DFT results

HSE06+D3(BJ) gives orthorhombic magnesium silicon nitride (#33) a calculated smallest direct gap of 6.173 eV. When MgSiN2 (Pna21) is measured, the smallest direct gap is 6.35 eV (film, optical transmittance).